PBE predicts that IrMn2C2 (Cmcm) has a net spin moment of 0.00 μB/atom.

r2SCAN predicts that Mo4WZrN6 (P3m1) (+1.5% uniaxial strain along [1-100]) has a ⟨ε⊥⟩ of -0.357 %.

PET-MAD-S 1.6+D3(BJ) (machine-learned potential) gives ordered Sn0.5Ge0.5S2 (P3m1) an E_f of -0.46 eV atom⁻¹.

r2SCAN gives Ge2SbAlTe5 (P3m1) (remark: doubtful: it includes the strain energy of another functional's geometry) an E_f of -0.14 eV atom⁻¹.

r2SCAN gives Pd2CaGe2 (I4/mmm) a density of electronic states g(E) within roughly 0.2 eV on either side of the Fermi level of 0.481 states/eV per atom.

PBEsol predicts that SnGeSc2Sb2S8 (C222) (+1.5% biaxial strain in the (001) plane) has a maximum distance from Ge to its first-shell neighbors of 2.884 Å and an ε⊥ (normal to the (001) plane) of -1.208 %.

r2SCAN predicts that Al2Co4NbTi (R-3m) has a net spin moment of 0.38 μB/atom.

When VYMg2O6 (double perovskite) is measured, the optical gap is 2.9 eV. PBEsol gives VYMg2O6 (Cc) a calculated electronic band gap of 2.19 eV.

PBEsol predicts that Pt3LaB (Pm-3m) (at 4 GPa) has a volume of 16.3 Å^3/atom.

HSE06@PBE predicts that MgCaBaTeO6 (F-43m) (on the lattice of BaSrMgTeO6) has a calculated lowest direct bandgap of 3.986 eV.

r2SCAN gives Ag3Li3SbAs (P3m1) a density of electronic states g(E) within roughly 0.2 eV on either side of the Fermi level of 0.061 states/eV per atom.

In the lab, CrNaSe2 (R-3m) at ambient pressure shows a saturation moment per atom of 0.75 μB (single crystal, in a saturating field, 2 K, SQUID magnetometry). HSE06 predicts that CrNaSe2 (C2/m) (at 2 GPa) (remark: not the ground state) has a net spin moment of 0.00 μB/atom.

r2SCAN gives AlInPSb (Pmm2) a lowest q = 0 optical phonon frequency ν_opt (minus sign if imaginary) of 72.57 1/cm.

PBEsol predicts that orthorhombic PtSi (+1% biaxial strain in the (001) plane) has a maximum distance from Pt to its first-shell neighbors of 2.901 Å and an ε⊥ (normal to the (001) plane) of -0.933 %.

LDA predicts that an isolated sheet of TiTe2 has a lowest q = 0 optical phonon frequency ν_opt (minus sign if imaginary) of 97.41 1/cm.

r2SCAN predicts that MoHfSi2C4 (P3m1) (-3% biaxial strain in the (0001) plane, other dimensions held) has a strain-induced change in total energy of 34.57 meV/atom and an average in-plane stress (σxx + σyy)/2 (tensile > 0) of -15.86 GPa.